intermetallic LiZrIrPb in F-43m, no. 216 | DFT-PBEsol | harmonic mean of the directional hole effective masses: 0.626 m0 | G_H: 62.65 GPa | E_Hill: 163.5 GPa | elastic modulus C11: 192.8 GPa | elastic modulus C12: 113.5 GPa
Mg5S3SeTe in Imm2, no. 44, +6.75% shear strain between [100] and [010] | DFT (r2SCAN) | calculated E_g^dir: 2.502 eV
ruthenium nitride RuN2 in Pnnm, no. 58, at 3 GPa | DFT (r2SCAN) (remark: without LO-TO splitting) | highest Γ-point phonon frequency: 1026 cm^-1
Ga6PAs5 in P3m1, no. 156 | hybrid DFT (HSE06) | calculated band gap: 1.47 eV
fluorite-type Sn2Pt | DFT-PBEsol | bulk elastic modulus: 107 GPa
Cu2Ga2SeTe3 in C2, -2.4% biaxial strain in the (001) plane | DFT (r2SCAN) (remark: without LO-TO splitting) | highest Γ-point phonon frequency: 233 cm^-1
lead tin telluride PbSnTe2 in R3m, no. 160 | DFT (LDA) | min. optical phonon freq. at Γ (imag. as negative): 50.12 cm^-1
Ba2ScBiO6 in Fm-3m | WC | CBM effective mass: 0.53 m0
MgScAlO4 in Imma | DFT (r2SCAN) | mean κ_lat (T = 300 K): 22.53 W m-1 K-1 | directionally averaged lattice thermal conductivity at room temperature without isotope scattering: 22.68 W m-1 K-1; vs observed: MgScAlO4 (R-3m): thermal conductivity 4.2 W/(m K) (295 K, laser flash)
Mg2Ca4Sb3As in Cm, no. 8 | DFT (r2SCAN) | mean radius of the first coordination shell around the calcium site: 3.264 Å
Hg2Zn2Se3Te in C2 | MACE-MPA-0 (machine-learned potential) | volume: 28.5 Å³/atom
CaAl2Se4 in I-4 | hybrid DFT (HSE06) | elastic modulus C13: 20.40 GPa | elastic modulus C33: 18.42 GPa | elastic modulus C44: 17.75 GPa | Voigt-Reuss-Hill Poisson ratio ν_VRH: 0.289 | polycrystalline longitudinal elastic wave velocity v_l: 3.336 km s⁻¹ | isotropic aggregate V_S: 1.816 km s⁻¹
Al4In2AsP3Sb2 in C2, no. 5 | hybrid DFT (HSE06) | highest phonon frequency at q = 0 for the cell used in the calculation: 397.4 cm^-1 | energy of mixing ΔE_mix (reference states: InAl2P2Sb and InAl2As2Sb, both in space group Imm2): 0.532 meV per atom
In2GaAl2As5 in I-4m2 | DFT (r2SCAN) | formation energy: -0.48 eV per atom
B3P2Sb in P3m1, no. 156 | PET-OMAD-S (machine-learned potential) | volume: 13.5 Å³/atom
sodium lithium cadmium oxide NaLiCdO2 in C2/m, no. 12, +1.5% biaxial strain in the (001) plane | MACE-MPA-0 (machine-learned potential) (remark: without LO-TO splitting) | highest Γ-point phonon frequency: 514 cm^-1
tantalum nickel boride TaNi2B2 in I4/mmm, no. 139 | PBEsol+DMFT | largest persistent d-electron local moment in the paramagnet: 0.093 Bohr magnetons | largest equal-time local magnetic moment of any d shell: 1.067 Bohr magnetons | quasiparticle mass enhancement factor m*/m_b: 1.228
strontium gold copper silicide SrAuCuSi2 in I-4m2, no. 119, -0.8% uniaxial strain along [001] | DFT (r2SCAN) | strain averaged over the two transverse directions: 0.276 %
PbHg3Te4 in P-43m | SG4 | G_H: 4.36 GPa | E_Hill: 12.57 GPa | elastic modulus C11: 42.99 GPa | elastic modulus C12: 32.92 GPa | elastic modulus C44: 3.96 GPa | Voigt-Reuss-Hill Poisson ratio ν_VRH: 0.442
BaMg2H6 in P4/mmm | DFT-PBEsol (remark: without LO-TO splitting) | highest Γ-point phonon frequency: 1746 cm^-1
Li2InAlSeS3 in Cm | DFT (r2SCAN) | formation energy: -1.27 eV per atom
barium strontium scandium selenide BaSrSc2Se6 in Cm, no. 8 | HSE12+SOC | calculated E_g^dir: 2.952 eV
CuGeBi in P3m1, no. 156 | PET-OMat-S (machine-learned potential) | elastic modulus C44: 4.07 GPa | Voigt-Reuss-Hill Poisson ratio ν_VRH: 0.386
intermetallic Hf3Fe2CoPt6 in C2/m, no. 12 | DFT-PBEsol (remark: doubtful: it relaxed to a cell whose proportions differ from the given one's by over 8%) | bulk elastic modulus: 233 GPa
AlSr2AsO6 in Fm-3m, no. 225, -1% uniaxial strain along [111] | DFT (r2SCAN) | min. optical phonon freq. at Γ (imag. as negative): 124.2 cm^-1 | one-third of the trace of the high-frequency dielectric tensor: 3.780 | long-wavelength index of refraction (isotropic average): 1.944 | linear birefringence (e-ray index minus o-ray index): -0.004
PNbO4 in Cmcm, no. 63 | WC (remark: doubtful: it includes the strain energy of another functional's geometry) | formation energy: -2.08 eV per atom
double perovskite WCaBa2O6 in Fm-3m, no. 225 | PBEsol+D3(BJ) (remark: without LO-TO splitting) | highest Γ-point phonon frequency: 852 cm^-1; vs observed: highest zone-centre phonon 838 cm⁻¹ (powder, Raman)
Cs2YbCl4 in I4/mmm | r2SCAN50 | calculated band gap: 6.92 eV
potassium telluride K2Te5 in C2/m, no. 12 | DFT-PBEsol (remark: without LO-TO splitting) | highest Γ-point phonon frequency: 143 cm^-1
NaCd2GaSe4 in Pmn21 | hybrid DFT (HSE06) | calculated band gap: 2.12 eV
SnPb4S4Se in R-3m, no. 166, +1% biaxial strain in the (0001) plane | DFT (r2SCAN) | volume: 27.0 Å³/atom
intermetallic CrRh5 in Cmmm, no. 65 | DFT-PBEsol | a: 3.749 Å | b-axis lattice constant: 11.22 Å | cell parameter along the c axis: 3.762 Å | density: 11.89 g/cc | avg. NN distance r_NN: 2.612 Å